DFT results

Crystal	Symmetry	Case	Theory	Remark	Result	measured
Hf2FeH2	I4/mmm	-	DFT (r2SCAN)	-	spin polarisation of the current, negative for the minority spin 0.0 %; lowest plasma frequency of any direction 1.84 eV; highest plasma frequency of any direction 4.31 eV; resistivity times mean free path 16.4 10⁻¹⁶ Ω m²; resistivity times mean free path, along the best axis 12.3 10⁻¹⁶ Ω m²; resistivity times mean free path, along the worst axis 50.4 10⁻¹⁶ Ω m²	-
Mn3GeTe4	R-3m	-	r2SCAN+rVV10	-	density 6.29 g/cm³; cohesive energy 3.46 eV/atom	-
Na7CdPb	F222	-	DFT (r2SCAN)	-	energy of formation -0.1 eV per atom	-
LaBiPo	P4/nmm	-	r2SCAN+rVV10	-	net moment 0.0 μB per atom	-
CsGeCl3	R3m	-	DFT (r2SCAN)	-	energy of formation -1.5 eV per atom	-
RbPt4Si4	I4/m	-	DFT (r2SCAN)	-	volume 18 Å³ per atom	-
AlB2-type TiB2	P6/mmm	-	DFT (r2SCAN)	-	volume 9 Å³ per atom	volume 8.55 Å³/atom (diffraction)
GaHfTa2N2	P63/mmc	-	DFT (r2SCAN)	-	density 13.47 g/cm³; energy above competing phases 120 meV/atom; cohesive energy 6.86 eV/atom; states at Fermi level 0.40 per eV per atom	-
HfNbB3	Cmcm	-	r2SCAN+rVV10	-	volume 10 Å³ per atom	-
AlO(OH)	R3m	-	DFT (r2SCAN)	-	depth of the polar well 11.6 meV per atom; barrier to reversing the polarisation 11.6 meV per atom	-
Ru2P	Pnma	no spin	DFT (r2SCAN)	-	calculated band gap 0.0 eV	-
NdAsTe	Pnma	-	r2SCAN+rVV10	4f moments left out	net moment 0.0 μB per atom	-